PBEsol gives tetragonal WRuCuAl₅ in P4/mmm a bulk modulus K of 164 GPa.

r2SCAN predicts that tetragonal VWSi₄ in P4/mmm has a basal-plane ρλ of 16.16 10⁻¹⁶ Ω m², a ρ0λ along c of 30.58 10⁻¹⁶ Ω m², a polycrystalline Poisson's ratio ν (Hill average) of 0.162, a vL (polycrystal) of 7.834 km/s, a speed of sound (shear waves, polycrystal) of 4.977 km/s and a θD from the mean sound velocity of 693.2 K.

PBEsol predicts that rhombohedral ZrTiSi in R3m (remark: without LO-TO splitting) has a highest optical phonon frequency at Γ of 400 cm^-1.

In experiments on TaC (Fm-3m), the bulk modulus is 344 GPa (room-temperature experiment of Brown et al. 1966). PBEsol predicts that rock-salt tantalum carbide in Fm3̄m has a bulk modulus K of 347 GPa.